DFT results

Crystal & Symmetry & System & measured & Functional & Remark & Calculated bandgap [eV] \\
\hline
ZnErCsSe$_{3}$ & Cmcm & at the r2SCAN+rVV10 geometry & optical gap 2.56 eV (for the face normal to the 10.9 Å axis, at an unstated temperature, by optical absorption, on a single crystal) & r2SCAN0 & 4f levels left out & 3.99 \\
Mg$_{3}$SrSiN$_{4}$ & I4$_{1}$/a & single point on the r2SCAN geometry & band gap 3.9 eV (approximate) & G0W0@r2SCAN, plus r2SCAN's shift by spin-orbit coupling & - & 4.32 \\
chalcopyrite MgSiP2 & I-42d & on the r2SCAN structure & band gap 2.2 eV & evGW0 & - & 2.43 \\
smithsonite (ZnCO3) & R-3c & - & - & PBE0 & - & 6.57 \\
Ga$_{4}$Pb$_{4}$GeS$_{12}$ & P$\bar{4}$2$_{1}$c & single point on the r2SCAN geometry & band gap 2.35 eV (tetragonal, approximate) & B3LYP & - & 3.53 \\
Ba(IO$_{3}$)$_{2}$·H$_{2}$O & C2/c & - & - & r2SCANh & - & 5.13 \\
AlSmO$_{3}$ & Pnma & - & - & PBE0 & 4f levels left out & 7.11 \\
Cu2ZnGeSe4 & I-4 & on the r2SCAN structure & band gap 1.38 eV (powder, diffuse reflectance) & r2SCAN0 & - & 1.88 \\